Benchmark for PrFe(CN)6·4H2O (Cmcm)

Volume. Calculations give 12.49 Å³/atom with r2SCAN+rVV10. Measurements give 12.84 Å³/atom (173 K, diffraction).